First-principles data

## YFeSc₂O₆ (space group P2₁)
r2SCAN+U results
largest atomic moment: 3.99 μB
magnetisation: 0.00 T
lead of parallel spins over the best other order: -4 meV per magnetic atom

## SrMn₂As₂ (space group P-3m1)
r²SCAN results
largest atomic moment: 4.07 μB
magnetisation: 0.00 T
lead of parallel spins over the best other order: -305 meV per magnetic atom
lab value: ordered moment 3.6 μB (trigonal CaAl2Si2-type, for Mn, neutron diffraction)

## K₇BaFe₈Se₈S₈ (space group P-4m2)
r2SCAN+rVV10 results
largest atomic moment: 3.38 μB
magnetisation: 0.00 T
size of the spin polarisation at Fermi level: 0.00 %
lead of parallel spins over the best other order: -378 meV per magnetic atom

## SnGeC (space group P-1)
r²SCAN results
largest atomic moment: 0.16 μB
magnetisation: 0.00 T
size of the spin polarisation at Fermi level: 0.00 %
lead of parallel spins over the best other order: -6 meV per magnetic atom

## V₅Tc₅O₂₄ (space group P2₁2₁2)
HSE results
largest atomic moment: 1.49 μB
magnetisation: 0.00 T
lead of parallel spins over the best other order: -67 meV per magnetic atom

## Fe₈V₇O₂₄ (space group P1)
r2SCAN+U results
largest atomic moment: 3.90 μB
magnetisation: 0.84 T
lead of parallel spins over the best other order: -126 meV per magnetic atom

## CaMn4Fe3O12 (space group Im-3)
r²SCAN results
largest atomic moment: 3.58 μB
magnetisation: 0.00 T
size of the spin polarisation at Fermi level: 100 %
lead of parallel spins over the best other order: -94 meV per magnetic atom

## Cu5MoO4 (space group P-1)
r²SCAN results
largest atomic moment: 0.65 μB
magnetisation: 0.00 T
size of the spin polarisation at Fermi level: 0.00 %
lead of parallel spins over the best other order: -9.6 meV per magnetic atom

## Mn₂NiGa (space group P4/nmm)
r²SCAN results
largest atomic moment: 3.61 μB
magnetisation: 0.23 T
size of the spin polarisation at Fermi level: 76 %

## MgNb₂Si (space group P4bm)
r²SCAN results
remark: the magnetic order is undecided
largest atomic moment: 0.27 μB
magnetisation: 0.02 T
size of the spin polarisation at Fermi level: 9 %
lead of parallel spins over the best other order: 0.0 meV per magnetic atom

## Mg₃MnScN₄ (space group C2/m)
r²SCAN results
largest atomic moment: 3.13 μB
magnetisation: 0.40 T
size of the spin polarisation at Fermi level: 44 %
lead of parallel spins over the best other order: 4 meV per magnetic atom

## Cr₂ZrSe₅ (space group Cmc2₁)
r2SCAN+rVV10 results
largest atomic moment: 2.97 μB
magnetisation: 0.39 T
lead of parallel spins over the best other order: 1.4 meV per magnetic atom